Simulation summary

According to MS1, NiCu3 (space group Pmmm) has a volume per atom of 11.0 Å^3/atom.
At the r2SCAN level, K2ThSnS4 (space group P2/m) shows a volume per atom of 28.1 Å^3/atom.
At the PBEsol level, Sr3Y4O9 (space group R3) shows a volume per atom of 15.8 Å^3/atom.
According to PET-MAD-S 1.6 (machine-learned potential), Na2In3Cl5 (space group C2/m) has a volume per atom of 27.4 Å^3/atom.
According to PBEsol, Zr4Ta4AgAu3 (space group I4mm) has a volume per atom of 18.7 Å^3/atom.
At the HSE12s level, Cu2MgSiS4 (space group Pc) shows a volume per atom of 19.1 Å^3/atom. In experiments on Cu2MgSiS4 (Pmn21), the volume is 18.83 Å³/atom (293 K, diffraction).
At the PET-OMAD-S (machine-learned potential) level, chernovite (yttrium arsenate) shows a volume per atom of 13.2 Å^3/atom. Experimentally, it has a volume of 12.40 Å³/atom (diffraction).
At the PET-OMat-S (machine-learned potential) level, CsScSeTe (space group R3m) shows a volume per atom of 33.0 Å^3/atom.
According to BEEF-vdW, Hf2PdSi2 (space group Immm) has a volume per atom of 16.7 Å^3/atom.
At the PBEsol level, HgSc4As4Se (space group R3m) (-1.5% uniaxial strain along [11-20]) shows a volume per atom of 27.7 Å^3/atom.
According to LDA, Cd2HgZnS3Se (space group Pm) has a volume per atom of 23.3 Å^3/atom.
According to r2SCAN, Rb2K2SeS (space group Pmn21) (-1% biaxial strain in the (010) plane) has a volume per atom of 33.9 Å^3/atom.
According to PET-MAD-S 1.6+D3(BJ) (machine-learned potential), niobium pentoxide (space group Pmmn) has a volume per atom of 13.9 Å^3/atom. In experiments on Nb2O5 (C2/c), the volume is 11.91 Å³/atom (diffraction).
According to HSE12s, CaZrBi2 (space group R-3m) has a volume per atom of 29.9 Å^3/atom.
According to PBEsol, YWN3 (space group Cmcm) has a volume per atom of 13.3 Å^3/atom.
At the r2SCAN level, Ba3SrTa2O9 (space group P-3m1) (+2% biaxial strain in the (0001) plane) shows a volume per atom of 15.8 Å^3/atom. In the lab, unstrained Ba3SrTa2O9 (P63/mmc) shows a volume of 16.34 Å³/atom (diffraction).